formula & space group & case & experiment & method & remark & result \\
\hline
BaBiSe3 & P-1 & S substituting for Se (5-fold site), 1 in 18 & - & HSE & - & substitution energy -0.03 eV \\
Fe-Co-Pt-Ni compound Fe$_{6}$CoPt$_{2}$Ni & P4mm & (110) facet, film thickness 3.8 Å & - & HSEsol & - & density of states within about 0.2 eV of the Fermi energy 0.255 states/eV per atom; spin polarisation in the vicinity of the Fermi level -22.33 %; largest on-site spin moment 3.590 Bohr magnetons \\
ordered Hf$_{0.5}$Ti$_{0.5}$S$_{2}$ & Imma & - & - & GGA-PBEsol & doubtful: the cell and its end members may not have kept one structure & excess enthalpy over a mechanical mixture of Fd-3m TiS$_{2}$ and Fd-3m HfS$_{2}$ 12.68 meV atom⁻¹ \\
Mg-Pt-Pd-Ag compound Mg$_{4}$Pt$_{2}$PdAg & R-3m & $\mathrm{Pd_{Mg}}^{0}$ center (14-fold site), simulation box of 32 atoms & - & GGA-PBEsol & - & density of states within about 0.4 eV of the Fermi energy 0.321 states/eV per atom \\
α-cristobalite SiO$_{2}$ (001) & P4$_{1}$2$_{1}$2 & film thickness 5.3 Å & bulk SiO2 (quartz, P3121): band gap 9.0 eV (approximate) & r²SCAN & - & calculated band gap E$_{g}$ 4.06 eV \\
Mg-Nb-Os-Ga compound MgNbOsGa & F-43m & (110) facet, film thickness 6.6 Å & - & HSE & - & calculated band gap E$_{g}$ 0.00 eV \\
Ni-Cu-Al compound NiCuAl$_{2}$ & Fm-3m & (110) facet, film thickness 6.2 Å & - & LDA & doubtful & density of states within about 0.2 eV of the Fermi energy 0.435 states/eV per atom \\
double perovskite Sr$_{2}$YTaO$_{6}$ (010) & - & film thickness 5.9 Å & bulk Sr2YTaO6 (P21/c): optical gap 4.7 eV (at room temperature, from the onset of optical absorption) & HISS+SOC & - & calculated direct band gap 5.048 eV \\
Ge1 O8 Ti1 Zr2 & I-4 & $\mathrm{Zr_{i}}^{0}$ center, simulation box of 24 atoms & - & AM05 & doubtful: a missing or small moment may come from starting with too little spin, or none & largest on-site spin moment 0.000 Bohr magnetons \\
Ba-Au-In-Bi compound BaAu$_{2}$InBi & I-4m2 & - & - & r²SCAN & - & a-axis length 4.774 angstrom; lattice constant c 12.17 angstrom; density ρ 10.24 g/cc; mean NN distance 2.987 angstrom; smallest interatomic separation 2.729 angstrom \\
tetragonal AgGaS$_{2}$ & - & $\mathrm{Pt_{Ag}}$ center, substitution level 1/8 & - & GGA-PBEsol & doubtful: the moment doesn't fit the electron count, so bands are partly filled on this k-mesh & M$_{tot}$ per cell 0.849 Bohr magnetons; largest on-site spin moment 0.374 Bohr magnetons \\
rock salt ScSe (110) & Fm-3m & film thickness 9.5 Å & - & r²SCAN+D3(BJ) & - & surface energy per unit area 1.14 J m-2 \\
uranium chromium oxide UCrO$_{4}$ & P2$_{1}$/c & - & - & HSE & - & net magnetic moment μ 0.67 μ_B/atom \\
H2 S2 Se1 Th2 & - & $\mathrm{Ce_{Th}}$ center in a sheet, 12.5% Ce doping & - & GGA-PBEsol & doubtful & electron affinity (EA) 5.91 eV \\
barium indium oxide Ba$_{2}$In$_{2}$O$_{5}$ & C2/m & (001) facet, film thickness 17.8 Å & - & HISS & - & electron affinity (EA) 3.03 eV \\
YPdAl & Pnma & neutral N interstitial, 24-atom cell, from the pure elements & - & r²SCAN & - & E$_{form}$ -1.06 eV \\
Yb-Zn-Pb compound YbZnPb & P6$_{3}$mc & (10-10) facet, film thickness 4.1 Å & - & GGA-PBEsol & - & work function φ 3.79 eV \\
C1 Ge3 Si2 & P3m1 & - & - & BEEF-vdW & doubtful: it includes the strain energy of another functional's geometry & formation enthalpy 0.40 eV/atom \\
Cr1 Mo2 Pd4 Pt4 W1 & Pmm2 & - & - & MACE-MPA-0 (machine-learned potential) & - & formation enthalpy -0.22 eV/atom \\
α-rhombohedral B & - & $\mathrm{Pt_{B}}$ center (7-fold site), substitution level 1/48 & - & HSE & doubtful: it includes the strain energy of another functional's geometry & substitution energy 3.06 eV \\
BaSrIrO4 & Cmcm & - & - & r²SCAN & doubtful: the cell and its end members may not have kept one structure & excess enthalpy over a mechanical mixture of I4/mmm Ba$_{2}$IrO$_{4}$ and I4/mmm Sr$_{2}$IrO$_{4}$ 12.87 meV atom⁻¹ \\
ordered SrMg$_{0.5}$Zn$_{0.5}$ & R3m & $\mathrm{Cu_{Mg}}$ center, substitution level 1/7 & - & rev-vdW-DF2 & - & density of states within about 0.4 eV of the Fermi energy 0.887 states/eV per atom \\
Ir1 Mg1 Ru1 Sc1 Zn2 & P1 & - & - & r²SCAN & - & formation enthalpy -0.40 eV/atom \\
Ta-Rh-Pt compound Ta$_{5}$RhPt$_{4}$ & P4/mmm & $\mathrm{Va_{Pt}}^{0}$ center (site 2 of 2), simulation box of 40 atoms & - & r²SCAN+D3(BJ)-ATM & - & density of states within about 0.4 eV of the Fermi energy 0.627 states/eV per atom \\
ordered PbSe$_{0.5}$Te$_{0.5}$ & I4$_{1}$/amd & - & - & rSCAN & - & median optical transition energy E$_{med}$ 2.469 eV \\
lead tin sulfide PbSnS$_{2}$ & P-3m1 & (10-10) facet, film thickness 8.3 Å & - & r²SCAN & doubtful: the cells may differ in a second way, such as a distortion that only some of them made, so their differences needn't come from the stated change & VBM depth below vacuum 4.41 eV \\
thallium indium fluoride TlInF$_{3}$ & C2/m & (010) facet, film thickness 8.7 Å & - & r²SCAN & - & VBM depth below vacuum 5.68 eV \\
Hf1 S2 Se1 Te3 Zr2 & Cm & - & - & optB88-vdW & doubtful: it includes the strain energy of another functional's geometry & formation enthalpy -1.34 eV/atom \\
Ta8Co & I4/mmm & (110) surface, 20.3 Å film & - & HISS & doubtful: it includes the strain energy of another functional's geometry & surface energy per unit area 2.90 J m-2 \\
lead cadmium sulfide Pb$_{2}$CdS$_{3}$ & Immm & (001) facet, film thickness 12.1 Å & - & HSEsol & - & VBM depth below vacuum 4.93 eV \\
ordered CsHgBrI$_{1.5}$Cl$_{0.5}$ & Pm & - & - & r²SCAN & - & formation enthalpy -1.20 eV/atom \\
Cd8SSeTe6 & Cm & neutral Cd vacancy (site 2 of 8), 32-atom cell & - & HSE & - & calculated max. energy gap near E$_{F}$ 1.589 eV; calculated highest occupied to lowest unoccupied eigenvalue gap 0.000 eV \\